Simulation summary

HfSb2 (I4/mcm)
functional: sX-LDA
calculated band gap Eg: 0.00 eV

LiSn3BiTe5, (11-20) film, about 9 Å thick (on the ordered crystal's own axes), with Pb for the outermost Sn
functional: HSE06
E_vac − E_VBM: 4.54 eV

Ti2Co2Cu (P4/mbm), (100) facet, thickness t = 13.3 Å
functional: LDA
E_vac − EF: 3.65 eV

Sc2Ni6Si (P-3m1)
functional: r²SCAN
N(E) within ~0.2 eV of EF: 0.533 states/eV per atom

CuHg2GaTe3S (Cm)
functional: r²SCAN
V/N: 28.8 Å^3/atom

TiAl2 (Pmmn), (010) facet, thickness t = 5.6 Å
functional: r²SCAN
surface energy: 1.65 J m-2

Ag5Te2Se (C2/c)
functional: PET-MAD-S 1.6 (machine-learned potential)
lowest ω_opt(Γ) (< 0 if imaginary): 20.89 1/cm

W
functional: EAM (force field)
longitudinal sound velocity vl (polycrystalline): 5.193 km/s
transverse wave speed cT in a polycrystalline solid: 2.869 km/s
Debye temperature derived from elastic moduli: 378.9 K
measured: longitudinal speed of sound = 5.22 km/s (polycrystal, 295 K), transverse speed of sound = 2.89 km/s (polycrystal, 295 K), Debye temperature = 400 K (bcc)